DFT results

| crystal | symmetry | functional | enthalpy of formation [eV atom⁻¹] | experiment |
|---|---|---|---|---|
| Na5TlIn2Ga2 | I-4 | r2SCAN meta-GGA | -0.12 | - |
| lead selenite | P2_1/c, #14 | DFT (PBE) | -1.03 | PbSeO3 (P21/m): formation enthalpy -532.08 kJ/mol (single crystal, 298 K, solution calorimetry) |
| Fe3O2Br5 | C2/m, #12 | r2SCAN+U+rVV10 | -0.84 | - |
| Cs2RhO3 | Immm, #71 | r2SCAN+rVV10 | -1.22 | - |
| Lu2Ni2In | P4/mbm, #127 | r2SCAN meta-GGA | -0.52 | - |
| RbScO2 | R-3m, #166 | r2SCAN+U | -2.72 | - |
| La3Mn2Fe3O12 | R3 | r2SCAN meta-GGA | -2.57 | - |
| (H3O)F | Pnma | r2SCAN+rVV10 | -1.36 | - |
| gold(I) chloride | Cmcm, #63 | r2SCAN+rVV10 | -0.26 | AuCl (I41/amd): formation enthalpy -35 kJ/mol (298 K, thermochemical tables) |
| Li5V3O8 | P2/m, #10 | r2SCAN+U | -2.46 | - |
| Tl2MgSnS4 | I-42m, #121 | r2SCAN meta-GGA | -0.78 | - |
| DyYFe2O6 | Pmc2_1, #26 | r2SCAN+U | -2.89 | - |
| TaCCl6F2 | P1, #1 | r2SCAN+rVV10 | -1.49 | - |
| RuSF3 | Cc | r2SCAN meta-GGA | -1.42 | - |
| Fe2F5 | P-1, #2 | r2SCAN+U | -2.56 | - |
| Na2CuFe2O6 | P1, #1 | r2SCAN meta-GGA | -1.41 | - |
| Co6Fe3Ge3O16 | P1, #1 | r2SCAN meta-GGA | -1.48 | - |
| EuMn2Si2 | I4/mmm | r2SCAN meta-GGA | -0.55 | - |
| 2H-LiNbS2 | P6_3/mmc, #194 | DFT (PBE) | -1.34 | - |
| BaCuF4 | I4/mcm | r2SCAN+rVV10 | -3.04 | - |
| Sr3MnO4 | Fmmm, #69 | r2SCAN+U | -2.70 | - |
| Hf2Mn3Fe | P6_3/mmc, #194 | r2SCAN meta-GGA | -0.14 | - |
| Cs3AuSe | P4/nmm, #129 | r2SCAN+rVV10 | -0.90 | - |
| NiFe2TcO6 | R32, #155 | r2SCAN+U | -1.61 | - |